First-principles data

r2SCAN run on copper metaborate CuB₂O₄ (remark: without LO-TO splitting) finished: highest Γ-point phonon frequency = 1197 cm⁻¹
r2SCAN run on orthorhombic MgZnPdO₄ (Imma) (remark: without LO-TO splitting) finished: highest Γ-point phonon frequency = 661 cm⁻¹
r2SCAN+rVV10 run on MgHgSe2 (Pna21) (remark: without LO-TO splitting) finished: highest Γ-point phonon frequency = 293 cm⁻¹
r2SCAN+U run on Li3FeF6 (Pna21) (remark: without LO-TO splitting) finished: highest Γ-point phonon frequency = 616 cm⁻¹
r2SCAN+rVV10 run on laitakarite (Bi₄Se₃) (remark: without LO-TO splitting) finished: highest Γ-point phonon frequency = 167 cm⁻¹
r2SCAN run on Ba2Mg2As2O (C2/m) (remark: without LO-TO splitting) finished: highest Γ-point phonon frequency = 569 cm⁻¹
r2SCAN+rVV10 run on C5H9LuN2O8 (C2221) (remark: without LO-TO splitting) finished: highest Γ-point phonon frequency = 3456 cm⁻¹
r2SCAN+U run on orthorhombic AgMnO₂ (Cmcm) (remark: without LO-TO splitting) finished: highest Γ-point phonon frequency = 673 cm⁻¹
r2SCAN run on monoclinic Cu₂CdSnSe₂S₂ (C2) (remark: without LO-TO splitting) finished: highest Γ-point phonon frequency = 325 cm⁻¹
r2SCAN+rVV10 run on triclinic BaAg₂SiSe₃S (P1) (remark: without LO-TO splitting) finished: highest Γ-point phonon frequency = 496 cm⁻¹
r2SCAN+rVV10 run on Na(H3PO4)(HSO4) (P21) (remark: without LO-TO splitting) finished: highest Γ-point phonon frequency = 3150 cm⁻¹
r2SCAN+U run on tetragonal Ba₂YWO₆ (P4₂/m) (remark: without LO-TO splitting) finished: highest Γ-point phonon frequency = 813 cm⁻¹
r2SCAN+U run on K2Mn3(SO4)3(OH)2·2H2O (Cmc21) (remark: has imaginary modes; without LO-TO splitting) finished: highest Γ-point phonon frequency = 3761 cm⁻¹
r2SCAN run on monoclinic TlVO₂(SO₄)·3H₂O (P2₁) (remark: without LO-TO splitting) finished: highest Γ-point phonon frequency = 3672 cm⁻¹
r2SCAN run on orthorhombic LaTaON₂ (Fmmm) (remark: has imaginary modes; without LO-TO splitting) finished: highest Γ-point phonon frequency = 910 cm⁻¹
r2SCAN run on zabuyelite (Li2CO3) (C2/c) (remark: without LO-TO splitting) finished: highest Γ-point phonon frequency = 1489 cm⁻¹ [experiment: highest zone-centre phonon = 1468 cm⁻¹ (powder, ATR infrared spectroscopy)]